First-principles data

formula; space group; system; functional; remark; result; observed
Pb8S3Se4Te; P4/mmm; Br at the Se position (site 2 of 2), site fraction 1/8; rev-vdW-DF2; doubtful; "total spin moment per cell 0.000 μB; highest spin magnetic moment among all atomic sites 0.000 μB"; -
CrSbS3; Pnma; -; DFT-PBEsol; -; highest spin magnetic moment among all atomic sites 2.712 μB; ordered moment 2.37 μB (for Cr, neutron powder diffraction)
LaRuRhAs2; I-4m2; neutral Ru interstitial, 25-atom cell; r²SCAN+D3(BJ); -; D(E) averaged from about 0.4 eV below to about 0.4 eV above EF 0.498 states/eV per atom; -
Ti2Nb2C3N; R-3m; (11-20) surface, 7.7 Å film; DFT-HSE06; doubtful: it includes the strain energy of another functional's geometry; surface energy σ 3.34 J m-2; -